Calculated properties

monoclinic La2Ti2Si2O11 in C2/m; r²SCAN; formation energy -3.38 eV per atom
monoclinic IrSn2Ge in P21/c; r²SCAN; density 9.92 g/cm³; energy above competing phases 75 meV/atom; cohesive energy 4.53 eV/atom; states at Fermi level 0.35 per eV per atom
tetragonal BaSr2AlO4F in I4/mcm; PBEsol ΔSCF, scaled to measurement; estimated energy of Ce³⁺'s lowest 4f-5d absorption 3.38 eV
rhombohedral P2Te3O14 in R-3m; r²SCAN+D4; density 4.31 g/cm³; energy above competing phases 47 meV/atom
Ir2SiS3 in Pc, (010) surface; r²SCAN+rVV10; surface energy 1.29 J/m²
tetragonal ErPt5Ga2 in I4/mmm, (001) surface; r²SCAN; work function 4.19 eV
triclinic Bi11MnO11(SO3)6F in P1, (110) surface; r²SCAN (remark: perhaps lowered by a distortion); surface energy 0.40 J/m²
orthorhombic WMoGa2B2 in Pmmn; revTPSS; net magnetic moment 0.00 μB per atom
cubic Ba2RuO6 in Fm-3m; r²SCAN; theoretical least direct gap 0.55 eV
tetragonal Ti4Al2Te in P4/nmm; r²SCAN; net magnetic moment 0.00 μB per atom
Ru2Rh3 in P-3m1, (0001) surface; RPBE; adsorption energy of N by RPBE -0.22 eV; adsorption energy of O by RPBE 0.37 eV; adsorption energy of N less that of O by RPBE -0.59 eV
Ni12In6TaTe12 in P21; r²SCAN+rVV10; volume 20.7 Å³ per atom
tetragonal HfZr2As3 in I4/mmm; r²SCAN; density 8.05 g/cm³; energy above competing phases 70 meV/atom; cohesive energy 5.60 eV/atom; states at Fermi level 0.41 per eV per atom
orthorhombic LiZn2AlS4 in Pmn21; r²SCAN; formation energy -1.22 eV per atom
LiOH·H2O in Ama2; HSE; theoretical band gap 6.70 eV
trigonal Ni5Ta4O15 in P-3, (0001) surface, slab: large; the study of adsorption in HSE06+D4 (starting from r²SCAN's structures); adsorption energy of OH by HSE06+D4 1.24 eV
monoclinic Zr2Sb2O7 in C2/c; HSE; theoretical band gap 3.02 eV
NiGe2 in P4/mbm, (111) surface, no spin; r²SCAN; surface energy 0.82 J/m²
hexagonal molybdenum dinitride (MoN2) in P63/mmc, (0001) surface; r²SCAN+rVV10; work function 6.79 eV
triclinic Cs2La6Ge5Se7 in P1; r²SCAN; theoretical band gap 0.08 eV
monoclinic BaCu2TiS4 in P21/c; r²SCAN+rVV10; net magnetic moment 0.00 μB per atom
trigonal K2NaCu32Ag6 in P-3m1; r²SCAN; formation energy 0.06 eV per atom
tetragonal ordered Sn0.5Si0.5O2 in I41/amd; the study of doping limits (r²SCAN, against HSE06's band edges); p-type doping limit above the valence-band top 1.67 eV; n-type doping limit below the conduction-band bottom -1.06 eV
tetragonal TiSiSe in P4/nmm; GGA-PBEsol; volume 15.8 Å³ per atom